1. Sr2Hg4CdIn (R-3m): PBEsol formation energy per atom -0.45 eV atom⁻¹
2. Hf1 O4 V1 (P-4m2, #115): r²SCAN maximum spin magnetic moment on a single atom 1.094 μ_B
3. calcite-type vanadium borate (R-3c, #167): PW91 DOS within ~0.2 eV of EF 0.390 states/eV per atom, spin polarization near EF 100 %, maximum spin magnetic moment on a single atom 1.903 μ_B
4. Co1 Hf1 W1 (Fmmm, #69), +0.75% biaxial strain in the (100) plane: PBEsol mean atomic volume 15.3 Å³/atom
5. As1 B4 P2 Sb1 (R3m, #160): PBE mass per unit volume 4.507 g/cm^3, mean NN distance 2.016 angstrom, unit-cell edge length a 3.396 angstrom, lattice constant c 33.40 angstrom, average of the 4 shortest interatomic distances from the B site 2.085 angstrom
6. C54 TiSi2 (Fddd), +2.4% biaxial strain in the (001) plane: MACE-MPA-0 (machine-learned potential) strain energy 13.38 meV/atom, mean in-plane stress σ∥ (positive = tensile) 6.348 GPa
7. Cd2 Cr1 Mo1 O8 (I-4m2, #119): PBE (remark: doubtful) mean atomic volume 14.2 Å³/atom
8. ordered Au3Sn0.5Ge0.5 (Pmm2, #25), -2.4% biaxial strain in the (001) plane: PBEsol (remark: doubtful) strain energy 6.333 meV/atom
9. CuPt-ordered InAlP2 (R3m): GFN1-xTB (tight binding) mean atomic volume 23.8 Å³/atom
10. Al3As2Sb (P3m1), +1.5% biaxial strain in the (10-10) plane, other dimensions held: r²SCAN theoretical energy band gap 0.98 eV
11. C2 Cu1 In1 O6 (R-3, #148): PBE theoretical energy band gap 0.28 eV
12. calcium fluoride (CaF2) (Fm-3m, #225), -1.5% uniaxial strain along [110]: r²SCAN strain energy 1.174 meV/atom, stress along the uniaxial loading direction (positive for tension) -1.602 GPa
13. Sb2 Sn1 Te4 (I-4m2, #119): HSEsol theoretical energy band gap 0.00 eV
14. Al5 Ta1 (R-3c, #167): PBEsol mean atomic volume 16.0 Å³/atom
15. V3Co2NiSi3 (P3m1), +1.6% uniaxial strain along [1-100], other dimensions held: r²SCAN (remark: doubtful: the run may have ended in a false, metastable or unconverged electronic or spin state) magnetization M 0.11 μB per atom
16. indium phosphide (InP) (R-3m, #166): PET-OMat-S+D3(BJ) (machine-learned potential) G_VRH 29.56 GPa, Hill Young's modulus EH 75.90 GPa, C11 98.33 GPa, C12 39.31 GPa, C13 30.22 GPa, C33 132.6 GPa [observed: InP (F-43m): shear modulus = 34.3 GPa (isotropic average of measured elastic constants), Young's modulus = 86 GPa]